Computed values

Calculations on ordered Al0.5Ga1.5NSb (P3m1) with DFT-LDA yield a formation energy of -0.26 eV atom⁻¹.

Calculations on Sr4Pt (P2/m) with MS-B86bl yield an atomic volume of 48.1 A^3/atom.

Calculations on PbH2CdO2Cl2 (P3m1) with evGW0@r²SCAN yield a theoretical smallest direct gap of 4.955 eV.

With r²SCAN, we obtain for Ba2Bi3 (Immm) a maximum distance from Ba to its first-shell neighbors of 3.712 angstrom.

With PET-MAD-S 1.6 (machine-learned potential), we obtain for B2 nickel monoaluminide (Pm-3m) (ε_[110] = -1%, uniaxial) a lowest ω_opt(Γ) (< 0 if imaginary) of 300.8 1/cm.

Calculations on NaRhSe2 (P-3m1) with LDA+SOC yield a theoretical band gap E_g of 0.42 eV.

Calculations on LiCuGa2Se4 (I-4) (+0.75% uniaxial strain along [110]) with PET-MAD-S 1.6 (machine-learned potential) yield an atomic volume of 22.6 A^3/atom.

Calculations on MnNiPdS6 (P312) with SCAN+rVV10 (remark: not the ground state) yield a magnetization M of 0.33 μB/atom.

With MACE-MPA-0 (machine-learned potential), we obtain for Y2SbSe (P4/mmm) a formation energy of -1.47 eV atom⁻¹.

With LAK, we obtain for ordered In0.5Ga0.5P0.5Sb0.5 (P3m1) (under biaxial strain of -3% in the (0001) plane, other dimensions fixed) an average DOS within approximately ±0.2 eV of the Fermi level of 0.124 states/eV per atom.

With DFT-LDA, we obtain for Na2LiOCl (P4/mmm) an atomic volume of 14.8 A^3/atom.

With AM05, we obtain for Ba2CrO4 (I4/mmm) (keeping the Ba2MoO4 lattice) a magnetization M of 0.29 μB/atom.

With GGA-PBEsol, we obtain for Au4AgIn (C2/m) an electrical resistivity at 300 K of 7.3 uOhm cm.

Calculations on cadmium nitride (P-3m1) (keeping the Ca3N2 lattice) with r²SCAN yield a ⟨d_NN⟩ of 2.413 angstrom and a mean first-shell distance at the Cd site of 2.528 angstrom.

Calculations on Ti2PtS4Se2 (P3m1) with vdW-DF3-opt1 yield a formation energy of -1.07 eV atom⁻¹.

Experiment gives CaAlSi (P-6m2) a band gap of 0 eV (a metal, no gap). Calculations on CaAlSi (Imma) with rVV10 yield a theoretical band gap E_g of 0.00 eV.

Calculations on Bi3S3O2 (I4/mmm) (ε_[100] = -1.5%, uniaxial) with r²SCAN+D3(BJ)-ATM yield a total energy per atom referenced to zero strain of 1.491 meV per atom and a uniaxial stress (tension positive) of -1.544 GPa.

With DFT-LDA, we obtain for MgCN2 (R-3m) (+1% biaxial strain in the (0001) plane) a total energy per atom referenced to zero strain of 1.208 meV per atom and an average in-plane stress (tensile positive) of 1.792 GPa.

Calculations on HfMo2VC4 (I4/mmm) with PET-MAD-S 1.6 (machine-learned potential) (remark: without LO-TO splitting) yield a top zone-centre optical mode of 699 1/cm.

With r²SCAN, we obtain for AgTlSnF6 (P312) an atomic volume of 19.2 A^3/atom.

With SCAN+rVV10, we obtain for CsAgAsCl6 (C2) (uniaxial strain ∥ [001]: +1%, transverse dimensions constant) (remark: doubtful: the average over energy may be far from the value at the Fermi level itself, and can even change the other way) an average DOS within approximately ±0.2 eV of the Fermi level of 0.582 states/eV per atom.

Calculations on GaAl3P3As (Pm) with GFN1-xTB (tight binding) yield a lowest ω_opt(Γ) (< 0 if imaginary) of 67.83 1/cm.

In experiments on MgSiO3 (R-3), the highest zone-centre phonon is 802 cm⁻¹ (powder, 293 K, Raman spectroscopy). With r²SCAN, we obtain for akimotoite (magnesium metasilicate) (R-3) (remark: without LO-TO splitting) a top zone-centre optical mode of 797 1/cm.

Calculations on HfZrMoPd (P4mm) with HSE yield an atomic volume of 18.3 A^3/atom.